crystal  symmetry  experimental value  method  result
Ti2GeSi  P21/m  -  r²SCAN  mean interband ε2 from 800 to 2500 nm 40
NbVGe4  C2/m, No. 12  -  r²SCAN  wavelength (dip in reflectance) 630 nm; reflectance (dip in reflectance) 52 %
RhPt5Zn6  P2/m, No. 10  -  r²SCAN  volume 14.0 Å³ per atom
Y2Au4Zn  C2/m, No. 12  -  r²SCAN  elastic constant (C46) 6.6 GPa
Cs3Tl3CaCl8  R-3m  -  HSE06  calculated band gap 4.71 eV
C10H8N2O4S  P-1, No. 2  -  r2SCAN+rVV10  field gradient Vzz (S) 16.2 ×10²¹ V/m²; field gradient's asymmetry (S) 0.46; quadrupole coupling size (S) 27.2 MHz; highest NQR line (S) 14.1 MHz
MgRhPt2  Cmmm, No. 65  -  r²SCAN  interband ε2 (3 eV) 9.7; interband ε2 (5 eV) 5.5
Heusler TmPd2Sn  -  volume 19.14 Å³/atom (diffraction)  r²SCAN  volume 18.6 Å³ per atom
Rb2MnBr6  Fm-3m, No. 225  -  r2SCAN+U+rVV10  mean Bader basin volume (Rb) 27.3 Å³; mean Bader basin volume (Mn) 9.7 Å³; mean Bader basin volume (Br) 34.8 Å³
Sr2HfTe4  Pbam, No. 55  -  r2SCAN+rVV10  mean electron effective mass 0.50 electron masses
KSrMn2Br8  P-3, No. 147  -  HSE06  calculated gap of one spin 5.68 eV
BaSn2O3  Imma, No. 74  -  r²SCAN  mean Bader charge (Ba) 1.61 e; mean Bader charge (Sn) 1.25 e; mean Bader charge (O) -1.37 e
MgVIr2  P4/mmm  -  r²SCAN  states at the Fermi level 0.58 per eV per atom
SrMg3SnN4  I41/a, No. 88  -  r2SCAN shifted to the HSE06 gap  refractive index at long wavelengths 2.27; electronic permittivity 5.14; refractive index at 589 nm 2.41; birefringence at long wavelengths 0.037; birefringence at 589 nm 0.050; onset of direct absorption at 1 per μm 2.60 eV
SrIrAs  P213, No. 198  -  r²SCAN  interband ε2 (3 eV) 11; interband ε2 (5 eV) 5.1
Cu4GeS4  P21/c, No. 14  -  r²SCAN  electron density of states mass 0.17 m_e; effective density of conduction states at 300 K 1.8e+18 per cm³; distance to the next conduction band 0.58 eV; hole mass 0.99 m_e; hole density of states mass 1.2 m_e; effective density of valence states at 300 K 3.2e+19 per cm³